First-principles data

Q: What does r2SCAN meta-GGA give for a 2D sheet of MgTeMoO6 [#18] (2 monolayers)?
A: The EA is 4.84 eV.

Q: What does r²SCAN+rVV10 give for the (110) surface plane of TiRhCoZn [#216] (film thickness 4.2 Å)?
A: The E_surf is 2.46 J m⁻².

Q: What does vdW-DF2 give for the (110) surface of Nb5Ru [P4/mmm] (9.1 Å film)?
A: The electronic DOS in a window of about ±0.2 eV centered on the Fermi energy is 1.156 states/eV per atom.

Task: estimate the HSE06 hybrid DFT result for a neutral O vacancy (site 2 of 3) in Sn3GeO8 [C222] (36-atom cell, from the pure elements) (remark: doubtful: it includes the strain energy of another functional's geometry).
Answer: defect formation enthalpy ΔHf 3.95 eV

Experiment gives SrTeO4 (Pbcn) a volume of 15.40 Å³/atom (295 K, diffraction).
Q: What does MACE-MPA-0 (machine-learned potential) give for SrTeO4 [#13]?
A: The V/N is 15.1 Å³ per atom.

Task: estimate the PET-OMat-S (machine-learned potential) result for the (110) surface plane of CrIrAl2 [#225] (film thickness 4.2 Å).
Answer: E_surf 1.67 J m⁻²

Q: What does r2SCAN meta-GGA give for Sn substituting for Ti (site 3 of 3) in Ti5Al2C3 MAX phase (substitution level 1/20)?
A: The unit-cell parameter a is 3.071 Å, the cell length c is 48.71 Å, the ⟨d⟩ from the doped site to its 3 NNs is 2.306 Å and the per-atom volume change ΔV/V0 is 0.877 %.

Q: What does r2SCAN meta-GGA give for the (11-20) surface plane of Co3Pt2NiSi3 [#156] (film thickness 3.8 Å)?
A: The magnetic moment per atom is 0.52 μB/atom.

Q: What does r2SCAN meta-GGA give for Pt substituting for Fe in Fe2Co3Ni3 [P-1] (1 in 8)?
A: The electronic DOS in a window of about ±0.4 eV centered on the Fermi energy is 0.884 states/eV per atom, the spin polarisation in the vicinity of the Fermi level is -70.10 %, the net μ_spin per cell is 49.59 μ_B and the largest local magnetic moment (spin contribution) is 2.809 μ_B.

Task: estimate the r2SCAN meta-GGA result for a neutral Ca vacancy (next to 11 Au and 5 Sn) in Ca3Au8Sn3 [P-1] (28-atom cell).
Answer: electronic DOS in a window of about ±0.4 eV centered on the Fermi energy 0.370 states/eV per atom

Q: What does r2SCAN meta-GGA give for In substituting for Ge in Sr3Ga3Ge2TaO14 [#150] (substitution level 1/4)?
A: The substitution energy E_sub is 4.30 eV.

Q: What does DFT (PBEsol) give for LaHf2Ir2 [#139] (remark: without LO-TO splitting)?
A: The highest-frequency Γ mode without LO–TO splitting is 174 cm-1.